According to optB86b-vdW, ordered Sc0.5In0.5N in No. 166 (+5.4% shear, axes [0001] and [1-100]) (remark: doubtful) has a reciprocal of the direction-averaged inverse hole effective mass of 0.419 m_e. According to DFT (PBEsol), D022 NbAl3 in I4/mmm has a ΘD (elastic) of 642.2 K. According to DFT (PBE), ordered Hf0.25Ti0.75N in No. 123 has an average DOS within approximately ±0.2 eV of the Fermi level of 0.430 states/eV per atom. According to DFT (PBEsol), Cu2 Ge1 S4 Zn1 in No. 121 (fixed Cu2ZnGeSe4 cell) has a mean NN distance of 2.385 Å and a mean bond length between the S site and its 4 nearest neighbours of 2.407 Å. According to DFT (PBEsol), zinc-blende ZnS in F-43m (+0.8% biaxial strain in the (001) plane) has a volumetric mass density of 4.199 g/cm^3, a mean NN distance of 2.322 Å, a shortest Zn–neighbor distance in the first coordination shell of 2.322 Å and a longest Zn bond length in the first coordination shell of 2.322 Å. Experimentally, unstrained ZnS (β, F-43m) has a density of 4.09 g/cm³ (300 K). According to DFT (r2SCAN), antifluorite Na2Te has a V/N of 32.2 Å³ per atom. When it is measured, the volume is 32.42 Å³/atom (diffraction). At the r²SCAN+D3(BJ) level, ordered Sn0.5Ge0.5 in No. 216 (+1.6% equibiaxial strain in (001), other strain components zero) shows an average DOS within approximately ±0.2 eV of the Fermi level of 0.017 states/eV per atom, a ΔE vs. the undeformed cell of 5.561 meV atom⁻¹ and a mean in-plane normal stress in the tension-positive convention of 1.933 GPa. According to DFT (PBEsol), Ga1 Zr2 in No. 140 (fixed Zr2Ni cell) has a basal-plane resistivity due to electron-phonon scattering at 300 K of 35.84 uOhm cm, a phonon-limited electrical resistivity ρc at 300 K of 19.85 uOhm cm, an EPC constant λ of 0.443 and a conduction-electron mean free path at 300 K of 4.393 nm.